DFT results

r²SCAN+rVV10 predicts that K2ZnSn2Se6 (P4/ncc) has a volume of 29.5 A^3/atom. As measured, it has a volume of 29.55 Å³/atom (293 K, diffraction).
r²SCAN+rVV10 predicts that Cs2CuSb (Cmcm) has a volume of 39.0 A^3/atom.
r²SCAN+rVV10 predicts that La4ScTe5 (R-3m) has a volume of 31.9 A^3/atom.
r2SCAN gives K2SnTeO6 (R3) a volume of 15.5 A^3/atom.
r2SCAN predicts that Mg6Au5In (Immm) has a volume of 18.2 A^3/atom.
r2SCAN gives Pd2CuAu3 (Cmmm) a volume of 15.7 A^3/atom.
r2SCAN predicts that Fe2Cu2Al3 (Cmmm) has a volume of 12.8 A^3/atom.
r2SCAN predicts that TiFe3 (Cmcm) has a volume of 12.5 A^3/atom.
r2SCAN gives ScMn6AlGe5 (P-6m2) a volume of 14.6 A^3/atom.
r2SCAN predicts that Sr2Ag3ZnSn4 (P-4m2) has a volume of 25.2 A^3/atom.
r2SCAN predicts that Y4PdAg2Ga (R-3m) has a volume of 22.9 A^3/atom.
r²SCAN+rVV10 predicts that InCrTe3 (P21/m) has a volume of 29.2 A^3/atom.
r2SCAN predicts that Y5Cu2Sn (I4/mcm) has a volume of 25.5 A^3/atom.
r2SCAN gives Eu2Pb (Pnma) a volume of 34.1 A^3/atom. Experiment gives it a volume of 35.52 Å³/atom (diffraction).
r2SCAN predicts that La2Au4ZnBi (P-3m1) has a volume of 24.0 A^3/atom.
r2SCAN predicts that Fr3EuF6 (R-3m) has a volume of 27.2 A^3/atom.
r2SCAN gives TbMn2 (Cmcm) a volume of 19.6 A^3/atom. Experimentally, TbMn2 (Fd-3m) has a volume of 18.44 Å³/atom (diffraction).
r2SCAN predicts that La12SnSi5 (Immm) has a volume of 30.7 A^3/atom.
r2SCAN gives Sc2IrAuGa4 (Amm2) a volume of 17.1 A^3/atom.
r2SCAN predicts that SrNbSi2O7 (C2) has a volume of 12.6 A^3/atom.
r2SCAN gives La2RhCu (Amm2) a volume of 24.2 A^3/atom.
r²SCAN+rVV10 gives diselenium dibromide (P2_1/c) a volume of 31.5 A^3/atom. In experiments on it, the volume is 32.36 Å³/atom (diffraction).
r2SCAN predicts that Li4Y3BiS8 (R-3m) has a volume of 20.7 A^3/atom.
r²SCAN+rVV10 predicts that NdHoGeCl2 (P3m1) has a volume of 27.0 A^3/atom.
r2SCAN predicts that Ba3Pt2In (P2_1/c) has a volume of 34.7 A^3/atom.
r²SCAN+rVV10 gives La3Pd3Bi4 (I-43d) a volume of 26.2 A^3/atom.
r²SCAN+rVV10 predicts that C6H10O2S (Pnma) has a volume of 8.8 A^3/atom. In experiments on C6H10O2S (Pnma), the volume is 9.68 Å³/atom (291 K, diffraction).
r2SCAN gives Ag7In4Ga (C2/m) a volume of 19.6 A^3/atom.
r2SCAN gives K2NaSnF8 (P2/m) a volume of 17.0 A^3/atom.
r2SCAN predicts that YZn2Si2 (I4/mmm) has a volume of 17.3 A^3/atom.
r²SCAN+rVV10 gives SrMgBi2 (P4/nmm) a volume of 31.6 A^3/atom.
r2SCAN gives TaMn3 (R-3m) a volume of 13.9 A^3/atom.